Formula  Symmetry  System  Method  Remark  Result  measured
(10-10) Pd3CuSn4 surface  P-3m1  10.7 Å thick  optB88-vdW  doubtful: it includes the strain energy of another functional's geometry  surface energy σ 1.03 J m-2  -
2H-WSSe  P63mc  2D sheet, layer count 2  DFT-LDA  -  electron effective mass 0.58 m₀  -
(100) PtPdSi2 surface  Pmn21  3.5 Å thick  DFT-LDA  -  DOS within ~0.2 eV of E_F 0.650 states/eV per atom  -
YSn3  Pm-3m  (111) surface, 8.0 Å film  r2SCAN+rVV10  doubtful  DOS within ~0.2 eV of E_F 0.317 states/eV per atom  -
SrRuO3 (SRO)  Cmcm  -  vdW-DF  -  DOS within ~0.4 eV of E_F 0.647 states/eV per atom  -
CdNiCl4  C2/m  -  PBE+U  -  maximum spin magnetic moment on a single atom 1.705 μB  -
GaP (gallium(III) phosphide)  R-3m  neutral antisite Ga on the P sublattice, 28-atom supercell  DFT (PBE)  doubtful  net spin magnetization integrated over the cell 0.104 μB; maximum spin magnetic moment on a single atom 0.014 μB  -
HfThSi2O8  I-4m2  -  DFT-LDA  -  average ε_∞ 3.895; polarization-averaged long-wavelength refractive index 1.974; optical birefringence (extraordinary minus ordinary) 0.056  -
TaNbO5  Pmm2  -  HSE06@PBE  -  calculated widest DOS gap near the Fermi level E_F 3.954 eV; calculated energy gap between occupied and unoccupied states 3.954 eV  -
InSbTe2Se  -  2D sheet  DFT (PBEsol)  -  enthalpy of mixing from the two-dimensional end members InSbSe3 and InSbTe3 of the same structure type 2.917 meV/atom  -
RbKSeBr3Cl3  R3m  -  r2SCAN+D3(BJ)  doubtful  harmonic average of the effective mass of holes over crystal directions 1.454 m₀  -
WMoTe4  Pmmn  sheet, 2 layers  rev-vdW-DF2  -  ionization potential 4.93 eV  -
LaScNb2O8  I-4  neutral Cu at an interstitial site, 24-atom supercell  DFT (PBEsol)  -  calculated widest DOS gap near the Fermi level E_F 1.677 eV; calculated energy gap between occupied and unoccupied states 0.000 eV  -
Ba3SrMo4O16  P1  neutral O-site vacancy (site 2 of 16), 24-atom supercell  r2SCAN+rVV10  -  calculated widest DOS gap near the Fermi level E_F 2.691 eV; calculated energy gap between occupied and unoccupied states 1.567 eV  -
Mg3S2Te  P3m1  Zn-on-Mg substitution (next to 1 S and 3 Te), 1 out of 12  r2SCAN meta-GGA  -  substitutional energy 0.92 eV  -
GaS (gallium(II) sulfide)  P63mc  2D sheet, layer count 3  PBE0@PBE  -  calculated band gap E_g 3.24 eV  GaS (2H hexagonal, P63/mmc): band gap = 2.7 eV (few layers, 5 layers, spectroscopic imaging ellipsometry)
(100) Co2NiSi6 surface  Immm  7.6 Å thick  PW91  -  DOS within ~0.2 eV of E_F 0.538 states/eV per atom  -
CoSi2 (cobalt disilicide)  I4/mmm  neutral C at an interstitial site, Si-rich chemical potentials, 24 atoms per supercell, biaxial ε_∥ = -1.2% in (001)  SCAN  doubtful: it includes the strain energy of another functional's geometry  ΔE_f 3.15 eV  -
corundum-type In2O3  R-3c  Cd substituting for In, 12.5% Cd  DFT (PBEsol)  -  net spin magnetization integrated over the cell 1 μB; maximum spin magnetic moment on a single atom 0.149 μB  -
GeSi2N4  P21/m  -  DFT (PBE)  -  V/N 11.3 Å^3/atom  -
Cd3F2Br2Cl2  Fmmm  -  DFT (PBEsol)  -  crystal density 3.985 g cm⁻³; average nearest-neighbor distance 2.366 angstrom; unit cell dimension a 8.465 angstrom; lattice constant b 10.57 angstrom; lattice constant c 11.29 angstrom; average distance from Br to its 3 nearest neighbors 2.754 angstrom  -
CsNaAu2  P4/mmm  -  DFT (PBE)  -  E_form -0.25 eV/atom  -
TiMoS2Se2  P3m1  neutral native Mo interstitial, 24-atom supercell, referenced to the pure elements  PET-OMat-S (machine-learned potential)  doubtful: it includes the strain energy of another functional's geometry  ΔE_f -0.24 eV  -
(110) Li3Cd surface  Fm-3m  4.7 Å thick  DFT (PBEsol)  -  surface energy σ 0.62 J m-2  -